Simulation summary

When MgCdIn4O8 (F-43m) is calculated with PBEsol+D3(BJ), the E_mix (ref. CdIn2O4 and MgIn2O4, both Fd-3m) is 9.454 meV/atom.

As measured, unstrained Ta2C (P-3m1) has a volume of 13.77 Å³/atom (293 K, diffraction). We ran r2SCAN+SOC on alpha-ditantalum carbide ((11-20) in-plane biaxial strain of -0.8%) and found that its average volume per atom is 13.6 Å^3/atom.

When BeZnTe2 (R3m) is calculated with LDA, the average volume per atom is 24.0 Å^3/atom.

When Ag4Al (C2/m) (on the lattice of Ag4In) is calculated with PBEsol, the bulk resistivity at room temperature is 7.1 uOhm cm.

When Ti3In (Pm-3m) is calculated with PBEsol, the average volume per atom is 17.4 Å^3/atom.

When La2AsTe (R-3m) (-1% biaxial strain in the (11-20) plane) is calculated with HSE06, the theoretical VBM–CBM gap is 0.00 eV.

We ran LDA on Ca2AuAs (Fm-3m) (remark: without LO-TO splitting) and found that its ω_max(Γ) is 201 cm^-1.

We ran vdW-DF-cx on ZrRh2Li (P4/mmm) and found that its heat of formation is -0.55 eV per atom.

When AgIn2 (Fm-3m) is calculated with HISS, the density of states within about 0.2 eV of the Fermi energy is 0.308 states/eV per atom and the mean carrier speed at the Fermi energy is 15.21 10⁵ m/s.

When ZrTi3S8 (R-3m) (pressurized to 3 GPa) is calculated with LDA, the lowest optical phonon frequency at Γ (imaginary shown as negative) is 63.40 cm^-1.

We ran PBEsol on KRbCl2F2 (Cmcm) and found that its average volume per atom is 23.1 Å^3/atom.

We ran SCAN on CaF2 (calcium difluoride) (Fm-3m) (shear strain of +3.38% between the [110] and [001] directions) and found that its strain energy is 1.617 meV/atom and its τ_shear is 1.230 GPa.